DFT results

MgHfSb2 (No. 166)
functional: PET-OMAD-S (machine-learned potential)
elastic modulus C44: 30.49 GPa
isotropic Poisson ratio (VRH): 0.353
longitudinal wave speed cL in a polycrystal: 3.484 km s⁻¹
polycrystalline shear wave velocity: 1.661 km s⁻¹
θD^el: 190.8 K

cobaltous bromide (CoBr2), two-dimensional (2D) nanosheet, cell parameters taken from CoCl2
functional: HSE06
calculated band gap Eg: 2.94 eV

beta-gallium monoselenide (No. 194)
functional: GW (G₀W₀@PBEsol)
calculated minimum direct band gap: 1.728 eV
measured: smallest direct gap 1.97 eV (powder, diffuse reflectance)

monoclinic digallium trisulfide
functional: PBEsol
V/N: 21.2 A^3/atom
measured: volume 21.34 Å³/atom (294 K, diffraction)

B20 cobalt monosilicide (No. 198), +4.5% shear, axes [001] and [110]
functional: MACE-MPA-0+D3(BJ) (machine-learned potential)
remark: without LO-TO splitting
highest Γ-point phonon frequency: 453 cm^-1
measured: unstrained CoSi (B20 cubic, P213): highest zone-centre phonon 423.4 cm⁻¹ (single crystal, 40 K, inelastic neutron scattering)

NbReS2Se2 (No. 187)
functional: rev-vdW-DF2
calculated density: 7.219 g/cc
⟨dNN⟩: 2.502 Å
a-axis lattice constant: 3.326 Å
length of lattice vector c: 12.03 Å
mean distance d_avg of the 6 nearest atoms from the Nb site: 2.477 Å

LiZnAlF6 (No. 149)
functional: PET-MAD-S 1.6 (machine-learned potential)
elastic modulus C44: 53.76 GPa
isotropic Poisson ratio (VRH): 0.283
longitudinal wave speed cL in a polycrystal: 6.451 km s⁻¹
polycrystalline shear wave velocity: 3.548 km s⁻¹
θD^el: 548.0 K

InAl2P3 (P3m1), -1% uniaxial strain along [1-100]
functional: LDA
V/N: 21.7 A^3/atom

antifluorite dimagnesium germanide (No. 225)
functional: r2SCAN
V/N: 21.5 A^3/atom

PtPd3Ge4 (No. 6), (001) in-plane biaxial strain of -3%, no out-of-plane cell relaxation
functional: PBE
electronic DOS in a window of about ±0.2 eV centered on the Fermi energy: 0.308 states/eV per atom
energy difference ΔE with respect to the unstrained lattice: 27.20 meV atom⁻¹
⟨σ∥⟩ (tension positive): -9.178 GPa

Ga4PAs3 (No. 38), cell parameters taken from In4PAs3
functional: B3PW91
remark: doubtful: the run may have ended in a false, metastable or unconverged electronic or spin state
calculated band gap Eg: 0.55 eV
measured: Ga4PAs3 (alloy, F-43m): band gap 1.72 eV (film, photoluminescence)

I-AuBr (I41/amd)
functional: HSE06@PBE
calculated minimum direct band gap: 2.329 eV

CuZr (Cm)
functional: MEAM (force field)
total energy with respect to the CsCl structure type: -34.73 meV atom⁻¹

TaPtSe4 (No. 10), P = 2 GPa
functional: PBE+D3(BJ)
longest Ta–neighbour distance in the first coordination sphere: 2.597 Å
relative change in volume ΔV/V0: -4.317 %

K2PtCl6-type rubidium hexachlorohafnate
functional: PBEsol
GH: 8.19 GPa
E_Hill: 20.76 GPa
elastic modulus C11: 23.41 GPa
elastic modulus C12: 10.65 GPa
elastic modulus C44: 9.67 GPa

1T-platinum(IV) selenide (No. 164), P = 1 GPa
functional: vdW-DF-cx
calculated band gap Eg: 0.00 eV
measured: PtSe2 (1T, P-3m1): band gap 0.62 eV (film, bilayer, scanning tunneling spectroscopy)

HfBiCl, two-dimensional (2D) nanosheet, under an in-plane biaxial strain of +3%
functional: PET-OMat-S (machine-learned potential)
energy difference ΔE with respect to the unstrained lattice: 14.48 meV atom⁻¹
mean in-plane 2D stress (positive = tensile): 1.968 N/m

PbSn4Se5 (I4/mmm), +1.2% biaxial strain in the (001) plane
functional: PBE
V/N: 29.3 A^3/atom

Au4VO4 (No. 121)
functional: PBE
electronic DOS in a window of about ±0.2 eV centered on the Fermi energy: 0.334 states/eV per atom

GeBiSbTe4 (No. 119)
functional: PET-OMAD-S (machine-learned potential)
ΔEf: -0.03 eV per atom

La2CoNi (R3m), at 6 GPa
functional: rev-vdW-DF2
V/N: 22.3 A^3/atom

In5GaP6 (P3m1), +1.5% uniaxial strain along [0001]
functional: PET-OMat-S+D3(BJ) (machine-learned potential)
energy difference ΔE with respect to the unstrained lattice: 1.957 meV atom⁻¹
uniaxial stress (tension positive): 1.703 GPa

Ni8GeSi7 (No. 6), +4.5% uniaxial strain parallel to [100]
functional: PBE
longest Si–neighbour distance in the first coordination sphere: 2.726 Å
strain averaged over the two transverse directions: -1.758 %

Hf2GeTiO8 (No. 25), cell parameters taken from Hf2ZrTiO8
functional: r2SCAN
calculated minimum direct band gap: 1.587 eV

Mo (Im-3m), at 4.5 GPa
functional: rev-vdW-DF2
V/N: 15.5 A^3/atom
measured: Mo (Im-3m) at ambient pressure: volume 15.57 Å³/atom (diffraction)

Ge2BiSbTe5 (No. 8)
functional: CHGNet 0.3.0 (machine-learned potential)
V/N: 32.4 A^3/atom

Y4Pd4AlBi (No. 83), -3% uniaxial strain parallel to [100]
functional: AM05
electronic DOS in a window of about ±0.2 eV centered on the Fermi energy: 0.589 states/eV per atom

sphalerite (zinc monosulfide)
functional: mBJ
calculated minimum direct band gap: 3.813 eV
measured: band gap 3.7 eV (sphalerite, 0 K)

ScInGa2N4 (No. 6), +4.5% uniaxial strain parallel to [100]
functional: MACE-MPA-0 (machine-learned potential)
energy difference ΔE with respect to the unstrained lattice: 15.05 meV atom⁻¹
uniaxial stress (tension positive): 8.177 GPa

carbon (C) (No. 166), -2% (0001) biaxial strain
functional: rev-vdW-DF2
energy difference ΔE with respect to the unstrained lattice: 28.92 meV atom⁻¹
⟨σ∥⟩ (tension positive): -26.80 GPa

HfVO4 (P4/mmm)
functional: r2SCAN
magnetic moment per atom: 0.17 μ_B/atom

ZnSbAsO (No. 129), P = 12 GPa
functional: PBEsol
calculated band gap Eg: 0.00 eV